DFT results

Cs2CuInI6 [Fm-3m] by PBE (remark: without LO-TO splitting) -> highest zone-center phonon 111 cm-1
HgCdSTe [P3m1] by r2SCAN (remark: without LO-TO splitting) -> highest zone-center phonon 255 cm-1
zinc silicon nitride [R3m] by SevenNet-l3i5 (machine-learned potential) (remark: without LO-TO splitting) -> highest zone-center phonon 1022 cm-1
B4N3P [Imm2] by GFN1-xTB (tight binding) (remark: without LO-TO splitting) -> highest zone-center phonon 1515 cm-1
SnO2 [P42/nmc] by LAK (remark: without LO-TO splitting) -> highest zone-center phonon 741 cm-1 [experiment: SnO2 (rutile, P42/mnm): highest zone-centre phonon 776 cm⁻¹ (B2g Raman)]
copper gallium sulfide [P4/mmm] by PBEsol (remark: without LO-TO splitting) -> highest zone-center phonon 328 cm-1 [experiment: CuGaS2 (chalcopyrite, I-42d): highest zone-centre phonon 372 cm⁻¹ (Raman spectroscopy)]
ZrSnSe4, two-dimensional structure, using the ZrSnS4 cell parameters by MACE-MPA-0 (machine-learned potential) (remark: without LO-TO splitting) -> highest zone-center phonon 228 cm-1
zirconium nitride [P6_3/mmc] by MACE-MPA-0 (machine-learned potential) (remark: without LO-TO splitting) -> highest zone-center phonon 375 cm-1
ordered Sn0.5Ge0.5Te [R-3m], (0001) in-plane biaxial strain of +3.6% by MACE-MPA-0 (machine-learned potential) (remark: without LO-TO splitting) -> highest zone-center phonon 130 cm-1
ordered W0.5Mo0.5N [Pmm2] by r2SCAN (remark: without LO-TO splitting) -> highest zone-center phonon 585 cm-1
ordered Hg0.25Cd0.75S [P3m1], using the HgZn3S4 cell parameters by PBE (remark: without LO-TO splitting) -> highest zone-center phonon 371 cm-1
Sc2GaN3 [I4/mmm], [001] axis strained uniaxially by -1.2% by PET-OMat-S (machine-learned potential) (remark: without LO-TO splitting) -> highest zone-center phonon 670 cm-1